Computed values

When Ba2Au6In [Fm-3m] is calculated with r²SCAN, the density is 11.42 g/cm³, the mean distance to the nearest neighbour is 2.934 Å, the lattice constant a is 9.705 Å and the mean distance from the Ba site to its 12 nearest neighbours is 3.450 Å.
When Li3PdGa2Al3 [P-62m] is calculated with GGA-PBEsol, the density is 4.232 g/cm³, the mean distance to the nearest neighbour is 2.647 Å, the lattice constant a is 7.401 Å, the lattice constant c is 2.875 Å and the mean distance from the Li site to its 11 nearest neighbours is 2.821 Å.
We ran r²SCAN on Y6CAs2S3 [C2/m] and found that its density is 5.031 g/cm³, its mean distance to the nearest neighbour is 2.684 Å, its lattice constant a is 17.23 Å, its lattice constant b is 3.914 Å, its lattice constant c is 7.956 Å and its β of the conventional cell is 103.1 °.
When La2Co2NiPt [Pmma] (Pmma atomic arrangement with 100% mixed pairs) is calculated with r²SCAN, the density is 8.809 g/cm³, the mean distance to the nearest neighbour is 2.590 Å, the lattice constant a is 8.292 Å, the lattice constant b is 4.057 Å and the lattice constant c is 7.279 Å.
When mu-Nb6Co7 [R-3m] is calculated with r²SCAN, the density is 8.912 g/cm³, the mean distance to the nearest neighbour is 2.551 Å, the lattice constant a is 4.868 Å, the lattice constant c is 26.42 Å and the mean distance from the Co site to its first shell of neighbours is 2.626 Å.
When Pt2Ge3Se5 [R-3m] is calculated with r²SCAN, the density is 8.367 g/cm³, the mean distance to the nearest neighbour is 2.682 Å, the lattice constant a is 3.866 Å, the lattice constant c is 46.12 Å and the mean distance from the Pt site to its 6 nearest neighbours is 2.625 Å.
When Sr3HfZrO7 [I4mm] is calculated with r²SCAN, the density is 6.026 g/cm³, the mean distance to the nearest neighbour is 2.191 Å, the lattice constant a is 4.118 Å, the lattice constant c is 20.95 Å and the mean distance from the Zr site to its 6 nearest neighbours is 2.071 Å.
We ran r²SCAN on BaRu2Ga5 [Immm] and found that its density is 6.801 g/cm³, its mean distance to the nearest neighbour is 2.568 Å, its lattice constant a is 4.301 Å, its lattice constant b is 7.113 Å, its lattice constant c is 10.98 Å and its mean distance from the Ru site to its 7 nearest neighbours is 2.503 Å.
We ran GGA-PBEsol on ScHfIrCo [F-43m] (biaxially strained by -2% in the (110) plane) and found that its density is 12.66 g/cm³, its mean distance to the nearest neighbour is 2.686 Å, its shortest distance from Co to its first shell of neighbours is 2.683 Å, its longest distance from Co to its first shell of neighbours is 2.767 Å and its strain normal to the (110) plane is 1.935 %.
When Ni5Au2Sn [I4/mmm] is calculated with GGA-PBEsol, the density is 12.79 g/cm³, the mean distance to the nearest neighbour is 2.574 Å, the lattice constant a is 3.875 Å, the lattice constant c is 13.94 Å and the mean distance from the Au site to its 12 nearest neighbours is 2.687 Å.
When Ge2Bi2S5 [P3m1] (P3m1 atomic arrangement with 43% mixed pairs) is calculated with r2SCAN+rVV10, the density is 5.693 g/cm³ and the mean distance to the nearest neighbour is 2.665 Å.
We ran r²SCAN on B-V2O5 and found that its density is 4.236 g/cm³, its mean distance to the nearest neighbour is 1.701 Å, its lattice constant a is 11.88 Å, its lattice constant b is 4.649 Å, its lattice constant c is 5.319 Å and its β of the conventional cell is 103.8 °. Experimentally, V2O5 (C2/c) has a = 11.964, b = 4.699, c = 5.325 Å (powder, on the paper's own axes). Experimentally, V2O5 (Pmmn) has a density of 3.35 g/cm³ (298 K).
When Ca2RhZnO6 [C2/m] is calculated with r²SCAN, the density is 4.943 g/cm³, the mean distance to the nearest neighbour is 2.015 Å, the lattice constant a is 9.412 Å, the lattice constant b is 5.443 Å, the lattice constant c is 5.517 Å and the β of the conventional cell is 125.0 °.
We ran GGA-PBEsol on FeCo4Ni3 [Pmm2] and found that its density is 9.249 g/cm³, its mean distance to the nearest neighbour is 2.439 Å, its lattice constant a is 2.449 Å, its lattice constant b is 3.484 Å, its lattice constant c is 9.840 Å and its mean distance from the Fe site to its 12 nearest neighbours is 2.467 Å.
When PbAs2S4 [R-3m] is calculated with r2SCAN+rVV10, the density is 5.285 g/cm³, the mean distance to the nearest neighbour is 2.623 Å, the lattice constant a is 3.744 Å, the lattice constant c is 37.68 Å and the mean distance from the As site to its 6 nearest neighbours is 2.610 Å. In the lab, PbAs2S4 (sartorite, P21/c) shows a density of 5.1 g/cm³ (single crystal).
We ran r²SCAN on cubic perovskite LaMnO3 and found that its density is 6.777 g/cm³, its mean distance to the nearest neighbour is 2.111 Å, its lattice constant a is 3.899 Å and its mean distance from the Mn site to its 6 nearest neighbours is 1.949 Å. In experiments on LaMnO3 (Pnma), the density is 6600 kg/m³, or 6.6 g/cm³ (298 K, from lattice constants).
When Ta2CuCo3Ni2 [Cmmm] is calculated with r²SCAN, the density is 12.47 g/cm³, the mean distance to the nearest neighbour is 2.511 Å, the lattice constant a is 7.098 Å, the lattice constant b is 7.198 Å, the lattice constant c is 3.750 Å and the mean distance from the Cu site to its 12 nearest neighbours is 2.581 Å.
When K2SnF6 [Fm-3m] is calculated with r²SCAN, the density is 3.483 g/cm³, the mean distance to the nearest neighbour is 2.196 Å, the lattice constant a is 8.401 Å and the mean distance from the K site to its 12 nearest neighbours is 2.973 Å.
When Pt5ZnSi [P4/mmm] is calculated with r²SCAN, the density is 16.74 g/cm³, the mean distance to the nearest neighbour is 2.531 Å, the lattice constant a is 3.895 Å, the lattice constant c is 6.988 Å and the mean distance from the Zn site to its 12 nearest neighbours is 2.790 Å.
We ran GGA-PBEsol on VSnGe [P3112] and found that its density is 8.040 g/cm³, its mean distance to the nearest neighbour is 2.704 Å, its lattice constant a is 5.008 Å, its lattice constant c is 6.910 Å and its mean distance from the Sn site to its 10 nearest neighbours is 2.829 Å.
We ran GGA-PBEsol on Pb3BeS2Se2 [R3m] and found that its density is 7.459 g/cm³, its mean distance to the nearest neighbour is 2.730 Å, its lattice constant a is 3.963 Å, its lattice constant c is 41.87 Å and its mean distance from the Be site to its 6 nearest neighbours is 2.621 Å.
When HfNbS3Te [P3m1] is calculated with r2SCAN+rVV10, the density is 6.059 g/cm³, the mean distance to the nearest neighbour is 2.564 Å, the lattice constant a is 3.571 Å, the lattice constant c is 12.29 Å and the mean distance from the Nb site to its 6 nearest neighbours is 2.517 Å.
When Ta4Mn3 [I4/mmm] is calculated with r²SCAN, the density is 14.30 g/cm³, the mean distance to the nearest neighbour is 2.641 Å, the lattice constant a is 3.068 Å, the lattice constant c is 21.93 Å and the mean distance from the Mn site to its 8 nearest neighbours is 2.646 Å.
When YAl2B5N8 [P3m1] is calculated with r2SCAN+D3(BJ), the density is 2.917 g/cm³, the mean distance to the nearest neighbour is 1.649 Å, the lattice constant a is 2.733 Å, the lattice constant c is 27.20 Å and the mean distance from the Y site to its 3 nearest neighbours is 1.999 Å.
We ran GGA-PBEsol on SrPbSSe [R3m] and found that its density is 6.054 g/cm³, its mean distance to the nearest neighbour is 3.000 Å, its lattice constant a is 4.280 Å, its lattice constant c is 21.05 Å and its mean distance from the Pb site to its 6 nearest neighbours is 3.035 Å.
When Ta2Mn3Al [Cmmm] is calculated with r²SCAN (remark: doubtful: the run may have ended in a false, metastable or unconverged electronic or spin state), the density is 10.55 g/cm³, the mean distance to the nearest neighbour is 2.637 Å, the lattice constant a is 4.295 Å, the lattice constant b is 12.95 Å, the lattice constant c is 3.133 Å and the mean distance from the Ta site to its 8 nearest neighbours is 2.661 Å.
When CaTiNb2O8 [I-4m2] is calculated with HSE06, the density is 4.297 g/cm³, the mean distance to the nearest neighbour is 1.884 Å, the lattice constant a is 6.981 Å, the lattice constant c is 6.372 Å and the mean distance from the Ti site to its 8 nearest neighbours is 2.167 Å.
When CoAg3 [Pm-3m] is calculated with r²SCAN, the density is 9.825 g/cm³, the mean distance to the nearest neighbour is 2.838 Å, the lattice constant a is 4.014 Å and the mean distance from the Ag site to its 12 nearest neighbours is 2.838 Å.
When Zr3Sn2S3Se7 [P3m1] is calculated with r2SCAN+rVV10, the density is 5.106 g/cm³, the mean distance to the nearest neighbour is 2.650 Å, the lattice constant a is 3.771 Å, the lattice constant c is 30.64 Å and the mean distance from the Zr site to its 6 nearest neighbours is 2.638 Å.
When LiNa2F4 [Fd-3m] is calculated with r²SCAN, the density is 2.443 g/cm³, the mean distance to the nearest neighbour is 1.989 Å, the lattice constant a is 8.884 Å and the mean distance from the Na site to its 6 nearest neighbours is 2.241 Å.
When SrPb2Te3 [P-3m1] is calculated with r²SCAN, the density is 6.795 g/cm³, the mean distance to the nearest neighbour is 3.294 Å, the lattice constant a is 4.668 Å, the lattice constant c is 11.46 Å and the mean distance from the Pb site to its 6 nearest neighbours is 3.286 Å.
When Ba2WInO6 [Fm-3m] is calculated with r²SCAN, the density is 7.844 g/cm³, the mean distance to the nearest neighbour is 2.186 Å, the lattice constant a is 8.276 Å and the mean distance from the In site to its 6 nearest neighbours is 2.160 Å.